Computed values

* GaAlN2 in I-42d, (100) plane strained biaxially by +0.8%: DFT-r2SCAN mean atomic volume 11 Å³/atom
* Mo2P3 in P-6m2, (0001) plane strained biaxially by +1.5%: DFT-PBEsol mean atomic volume 16 Å³/atom
* Zr2TiPd2In3 in Amm2: HSE03 mean atomic volume 20 Å³/atom
* VWN2 in Pmm2: PET-OMAD-S (machine-learned potential) mean atomic volume 9 Å³/atom
* rock-salt HfC in Fm-3m, +1.5% uniaxial strain along [110]: DFT-r2SCAN mean atomic volume 13 Å³/atom
* ThCr2Si2-type LaNi2As2: r2SCAN-L mean atomic volume 17 Å³/atom
* Mo2SSeTe2 in R3m, (0001) plane strained biaxially by -1.2%: DFT (LDA) mean atomic volume 21 Å³/atom
* AuInTe2 in P1, (001) plane strained biaxially by +1.6%: r2SCAN+SOC mean atomic volume 33 Å³/atom
* Sr2PdH4 in I4/mmm: DFT-PBEsol mean atomic volume 14 Å³/atom
* KAuH2 in Immm: MS1 mean atomic volume 19 Å³/atom
* CuAuSb4 in Fdd2: SevenNet-0 (machine-learned potential) (remark: doubtful: it relaxed to a cell whose proportions differ from the given one's by over 8%) mean atomic volume 25 Å³/atom
* MgLi2SnTe4 in I-4: DFT-r2SCAN mean atomic volume 33 Å³/atom
* SrCuGe3 in I4mm: DFT-r2SCAN mean atomic volume 20 Å³/atom
* Ir7In in Fm-3m: DFT-PBEsol mean atomic volume 15 Å³/atom
* SrTa2S5O in Cm, uniaxially strained by +2% along [001]: DFT-r2SCAN mean atomic volume 23 Å³/atom
* Mg2Zn2Se3Te in R3m: r2SCAN+rVV10 mean atomic volume 26 Å³/atom
* SrZnSi3 in I4mm: DFT-HSE06 mean atomic volume 19 Å³/atom
* CaNiC2 in Amm2: HSE03 mean atomic volume 12 Å³/atom
* NaLiAl2Te4 in I-4: PET-OMat-S (machine-learned potential) mean atomic volume 33 Å³/atom
* In3BN3P in P3m1: optB88-vdW mean atomic volume 15 Å³/atom
* Nb2Mo3 in R-3m: MS1 mean atomic volume 16 Å³/atom
* Al6P2As3Sb in Pmm2: DFT-r2SCAN mean atomic volume 23 Å³/atom
* Zn3S2Te in P3m1: DFT-r2SCAN mean atomic volume 22 Å³/atom
* VMoSe3Te in P3m1: HSE06+D3(BJ) mean atomic volume 20 Å³/atom
* Ba2SrWO6 in Fm-3m: r2SCAN+rVV10+SOC mean atomic volume 16 Å³/atom
* Si5GeSn4 in I-4m2, pressurized to 2 GPa: DFT-HSE06 mean atomic volume 25 Å³/atom
* MgAl5 in P1: MS-B86bl mean atomic volume 18 Å³/atom
* Ta2CrIr in P4/mmm, (001) plane strained biaxially by -3.6%: r2SCAN-L mean atomic volume 15 Å³/atom
* monoclinic InSe in C2/m: rev-vdW-DF2 mean atomic volume 27 Å³/atom
* Zr3ZnN in Pm-3m: HISS+SOC mean atomic volume 17 Å³/atom
* orthorhombic ruthenium diboride: r2SCAN+SOC mean atomic volume 9 Å³/atom [experiment: volume 8.97 Å³/atom (diffraction)]
* K4Ca4BiAs3 in I4mm: DFT-PBEsol mean atomic volume 34 Å³/atom